Computed values

Calculations on Hf2RhZn (P4/mmm) with HSE06 hybrid DFT (remark: doubtful: it includes the strain energy of another functional's geometry) yield a heat of formation of -0.6 eV/atom.

Calculations on LaTaN2O (Pmc21) with HSE06 hybrid DFT yield a heat of formation of -2.1 eV/atom.

With SevenNet-l3i5 (machine-learned potential), we obtain for AuCs$_5$O$_2$Se (P4/mmm) a heat of formation of -1.0 eV/atom.

With GGA-PBEsol, we obtain for PtGeTe (Pmn2$_1$) a heat of formation of -0.5 eV/atom.

Calculations on NbTa$_5$N$_6$ (I4/mmm) with r2SCAN meta-GGA yield a heat of formation of -0.8 eV/atom.

Calculations on VTi$_5$C$_3$N$_3$ (P3m1) with HSE06 hybrid DFT yield a heat of formation of -1.4 eV/atom.

Calculations on PbRaLi$_2$Se$_4$ (I$\bar{4}$2m) with r2SCAN+SOC yield a heat of formation of -1.2 eV/atom.

Calculations on Hg$_5$SeTe$_4$ (I$\bar{4}$m2) with r2SCAN+D3(BJ)+SOC (remark: doubtful: it includes the strain energy of another functional's geometry) yield a heat of formation of -0.2 eV/atom.

Calculations on Au$_5$Cu (Cmmm) with GGA-PBEsol yield a heat of formation of 0.0 eV/atom.

With BLYP, we obtain for ordered In0.5Ga0.25Al0.25N (R3m, No. 160) (remark: doubtful: it includes the strain energy of another functional's geometry) a heat of formation of -0.3 eV/atom.

Calculations on ZnBeTeS (Cm) with r2SCAN meta-GGA yield a heat of formation of -0.7 eV/atom.

Calculations on ZnSn$_2$HgTe$_4$ (C2/m) with r2SCAN+SOC (remark: doubtful: it includes the strain energy of another functional's geometry) yield a heat of formation of -0.2 eV/atom.

Calculations on TaSnSi2CGe3 (Cm) with GGA-PBEsol yield a heat of formation of 0.4 eV/atom.

Calculations on TlCuSe$_2$ (I$\bar{4}$2d) with HSE06 hybrid DFT yield a heat of formation of -0.3 eV/atom. Experimentally, TlCuSe2 (I-42d) has a formation enthalpy of -97.91 kJ/mol (298 K, EMF with Cu4RbCl3I2 solid electrolyte).

Calculations on silver gallium telluride (AgGaTe$_2$) (P$\bar{4}$m2) with MS2 (remark: doubtful: it includes the strain energy of another functional's geometry) yield a heat of formation of -0.2 eV/atom. Measurements on AgGaTe2 (I-42d) find a formation enthalpy of -119.6 kJ/mol (298 K, EMF).

Calculations on SrO4 (C2/c) with r2SCAN meta-GGA yield a heat of formation of -1.1 eV/atom.

Calculations on Pd$_2$CaSrO$_6$ (Amm2) with SevenNet-l3i5+D3(BJ) (machine-learned potential) yield a heat of formation of -1.5 eV/atom.

With PET-OMAD-S (machine-learned potential), we obtain for CsCdBiCl6 (P312) a heat of formation of -1.3 eV/atom.

With BLYP, we obtain for Pd$_2$CoSc$_3$ (P4/mmm) a heat of formation of -0.8 eV/atom.

Calculations on Hf5S (C2/m) with GAM yield a heat of formation of -0.1 eV/atom.

Calculations on AlTaTi$_2$C$_2$ (P6$_3$mc) with r2SCAN meta-GGA yield a heat of formation of -0.9 eV/atom.

With HSE06 hybrid DFT, we obtain for PdV$_2$SrS$_8$ (P$\bar{3}$) a heat of formation of -0.7 eV/atom.

With GGA-PBEsol, we obtain for AlIn$_4$SbP$_4$ (Imm2) a heat of formation of -0.2 eV/atom.

Calculations on Ga2B4As3Sb3 (P3m1) with WC (remark: doubtful: it includes the strain energy of another functional's geometry) yield a heat of formation of 0.1 eV/atom.